Simulation summary

crystal & symmetry & system & lab value & method & remark & volume per atom [Å³/atom] \\
\hline
rock-salt CaS & Fm-3m & at 4 GPa & CaS (Fm-3m) at ambient pressure: volume 23.03 Å³/atom (diffraction) & LDA & - & 20.7 \\
ordered Cd$_{0.5}$Zn$_{0.5}$Se & No. 115 & uniaxial [001] strain of -2% & - & PET-OMAD-S (machine-learned potential) & - & 25.0 \\
delafossite CuAlO2 & R-3m & +0.5% biaxial strain in the (0001) plane & unstrained CuAlO2 (R-3m): volume 10.04 Å³/atom (diffraction) & PET-OMAD-S (machine-learned potential) & - & 10.0 \\
C2 Lu1 Ni1 & No. 38 & - & - & PBEsol & - & 11.2 \\
α-germanium telluride & - & - & GeTe (Fm-3m): volume 27.16 Å³/atom (diffraction) & r2SCAN & - & 27.6 \\
alpha-tin & - & - & volume 34.19 Å³/atom (diffraction) & PBEsol & - & 35.0 \\
tetragonal PbTiO3 & P4mm & - & volume 12.67 Å³/atom (158 K, diffraction) & PBEsol & - & 12.7 \\
zinc-blende GaAs & F-43m & - & volume 22.59 Å³/atom (diffraction) & PET-OMat-S+D3(BJ) (machine-learned potential) & - & 23.0 \\
CuSn3 & P4/mmm & - & - & r2SCAN & - & 22.8 \\
Be1 S1 Te1 Zn1 & No. 160 & - & - & r2SCAN & - & 21.4 \\
Cl1 F3 Na4 & No. 221 & - & - & PET-OMat-S (machine-learned potential) & - & 16.1 \\
3R-copper gallium oxide & - & under biaxial strain of +2% in the (0001) plane & unstrained CuGaO2 (R-3m): volume 11.32 Å³/atom (diffraction) & PBEsol & - & 11.3 \\
InI & P63/mmc & - & InI (Cmcm): volume 37.20 Å³/atom (diffraction) & LDA & - & 37.2 \\
zinc oxide & - & pressure: 6 GPa & ZnO (P63mc) at ambient pressure: volume 11.80 Å³/atom (diffraction) & PBEsol & - & 11.4 \\
Ag1 Al1 Nb1 Ru1 & No. 119 & - & - & PET-OMat-S (machine-learned potential) & - & 16.1 \\
C1 V1 W1 & No. 119 & - & - & LDA & - & 11.5 \\
La4 P3 Te1 & No. 221 & - & - & LDA & - & 27.7 \\
rock-salt NbC & Fm-3m & +0.8% biaxial strain in the (111) plane & unstrained NbC (Fm-3m): volume 11.16 Å³/atom (diffraction) & AM05 & - & 11.2 \\
AlGaP2 & P-4m2 & - & - & PET-OMat-S (machine-learned potential) & - & 20.9 \\
Al1 Cu1 & No. 194 & - & Al1 Cu1 (C2/m): volume 14.03 Å³/atom (diffraction) & EAM (force field) & doubtful: it relaxed to a cell whose proportions differ from the given one's by over 8% & 14.4 \\
AlNiBN & P4/nmm & - & - & r2SCAN & - & 9.3 \\
2H-LiNbS$_{2}$ & No. 194 & - & volume 15.49 Å³/atom (diffraction) & LDA & - & 15.0 \\
scheelite-type CaMoO4 & I41/a & - & volume 12.98 Å³/atom (diffraction) & PET-OMAD-S (machine-learned potential) & - & 12.8 \\
TiSiO4 & I-4m2 & - & - & PBEsol & - & 20.6 \\